r2SCANh run on zinc-blende boron monoarsenide, gallium dopant on a boron site, substitution level 1/16 finished: calculated max. energy gap near EF = 1.799 eV, calculated gap between the highest occupied and lowest unoccupied levels = 1.799 eV [measured: undoped BAs (cubic, F-43m): band gap 1.81 eV]
LC-ωPBE run on Cl5Cs2OTa (#107), neutral interstitial argon atom, supercell of 36 atoms finished: calculated max. energy gap near EF = 9.773 eV, calculated gap between the highest occupied and lowest unoccupied levels = 9.773 eV
DFT-r2SCAN run on Cd2HgMgSe4 (#121), bismuth dopant on a magnesium site, substitution level 1/4 finished: calculated max. energy gap near EF = 0.914 eV, calculated gap between the highest occupied and lowest unoccupied levels = 0.000 eV
DFT-PBEsol run on AlGa5P4Sb2 (#25) finished: calculated max. energy gap near EF = 0.303 eV, calculated gap between the highest occupied and lowest unoccupied levels = 0.303 eV
DFT-HSE06 run on α-PbO2-type stannic oxide, silver dopant on a tin site, substitution level 1/8 finished: calculated max. energy gap near EF = 1.432 eV, calculated gap between the highest occupied and lowest unoccupied levels = 1.432 eV, total spin magnetic moment of the cell = 1 Bohr magnetons, largest on-site spin moment = 0.351 Bohr magnetons [measured: SnO2 (Pbcn): band gap 3.74 eV (film, optical transmission)]
B3LYP run on AgBiBr2S (#63), neutral silver vacancy, supercell of 30 atoms (remark: doubtful: the k-mesh, or the interpolation on it, may be too coarse) finished: calculated max. energy gap near EF = 1.205 eV
HISS run on MgO4Zn3 (#63) finished: calculated max. energy gap near EF = 4.092 eV, calculated gap between the highest occupied and lowest unoccupied levels = 4.092 eV [measured: MgO4Zn3 (alloy, P63mc): band gap 3.83 eV (film, optical absorption)]
DFT-HSE06 run on Ga2In2N7Sc3 (#160) finished: calculated max. energy gap near EF = 2.867 eV, calculated gap between the highest occupied and lowest unoccupied levels = 2.867 eV
OFR2 run on CuS6SeSnY3 (#1), near configuration finished: calculated max. energy gap near EF = 1.641 eV, calculated gap between the highest occupied and lowest unoccupied levels = 1.641 eV
vdW-DF-cx run on La3O6Sc (#38), nitrogen dopant on an oxygen site (next to 2 Sc), substitution level 1/18 (remark: doubtful) finished: calculated max. energy gap near EF = 2.423 eV
DFT-r2SCAN run on Cd2HgMgS4 (#121), bromine dopant on a sulfur site, substitution level 1/16 finished: calculated max. energy gap near EF = 1.561 eV, calculated gap between the highest occupied and lowest unoccupied levels = 0.000 eV
LDA+SOC run on B1 magnesia finished: calculated max. energy gap near EF = 4.785 eV, calculated gap between the highest occupied and lowest unoccupied levels = 4.785 eV [measured: band gap 7.7 eV (rock salt)]
DD-PBE0 run on GeO4Ti (#18) finished: calculated max. energy gap near EF = 3.858 eV, calculated gap between the highest occupied and lowest unoccupied levels = 3.858 eV
DFT-PBEsol run on Cd5S5TeZn (#8), indium dopant on a cadmium site (site 2 of 5), In doping level: 20% finished: calculated max. energy gap near EF = 0.300 eV, calculated gap between the highest occupied and lowest unoccupied levels = 0.000 eV
RS-DDH run on Br2ClCs3 (#164) finished: calculated max. energy gap near EF = 7.423 eV, calculated gap between the highest occupied and lowest unoccupied levels = 7.423 eV
DFT-HSE06 run on n = 2 Ruddlesden–Popper O7Sr3Ti2, cobalt dopant on a titanium site, substitution level 1/4 (remark: doubtful) finished: calculated max. energy gap near EF = 1.922 eV [measured: undoped O7Sr3Ti2 (I4/mmm): band gap 3.14 eV (powder, UV-visible diffuse reflectance)]
DFT-r2SCAN run on KTlO2 (R-3m), H substituting for O, 1 in 26 finished: calculated max. energy gap near EF = 1.519 eV, calculated gap between the highest occupied and lowest unoccupied levels = 0.000 eV
TASK run on SSeSi (#12), arsenic dopant on a sulfur site, As doping level: 25% (remark: doubtful) finished: calculated max. energy gap near EF = 1.749 eV
DSH run on double perovskite F6InNaRb2, lithium dopant on a sodium site, substitution level 1/4 finished: calculated max. energy gap near EF = 11.77 eV, calculated gap between the highest occupied and lowest unoccupied levels = 11.77 eV
DFT-HSE06 run on β-distrontium silicate (#14), potassium dopant on a strontium site (8-fold site), substitution level 1/8 finished: calculated max. energy gap near EF = 4.587 eV, calculated gap between the highest occupied and lowest unoccupied levels = 1.297 eV, total spin magnetic moment of the cell = 1 Bohr magnetons, largest on-site spin moment = 0.402 Bohr magnetons
DD-RSH-CAM run on Ba2In2O5 (Ima2), P substituting for O (site 2 of 3), 1 in 20 finished: calculated max. energy gap near EF = 2.400 eV, calculated gap between the highest occupied and lowest unoccupied levels = 2.400 eV, total spin magnetic moment of the cell = 1 Bohr magnetons, largest on-site spin moment = 0.502 Bohr magnetons [measured: Ba2In2O5 (Ima2): optical gap 2.94 eV (at an unstated temperature, by diffuse reflectance spectroscopy, on a polycrystal)]
DFT-HSE06 run on ZnTa2O6 (P42/mnm) finished: calculated max. energy gap near EF = 4.503 eV, calculated gap between the highest occupied and lowest unoccupied levels = 4.503 eV [measured: ZnTa2O6 (Pbcn): band gap 4.36 eV]
DFT-HSE06 run on AgInSe2 (R-3m), As substituting for Ag, 1 in 13 finished: calculated max. energy gap near EF = 0.306 eV, calculated gap between the highest occupied and lowest unoccupied levels = 0.000 eV [measured: undoped AgInSe2 (chalcopyrite, I-42d): band gap 1.24 eV (300 K)]
r2SCAN+D3(BJ)-ATM run on O7RuY3 (#20), lutetium dopant on an yttrium site (6-fold site), substitution level 1/12 (remark: not the ground state) finished: calculated max. energy gap near EF = 0.879 eV, calculated gap between the highest occupied and lowest unoccupied levels = 0.879 eV